Compound  Space group  Case  Functional  Result  measured
NaNi2Ga  Fm-3m  (100) surface  r2SCAN  surface formation energy 0.03 J m-2  -
CsNiCl3-type caesium cadmium bromide  -  -  r2SCAN+rVV10  V/N 33.6 A^3/atom  CsCdBr3 (P63mc): volume = 34.87 Å³/atom (293 K, diffraction)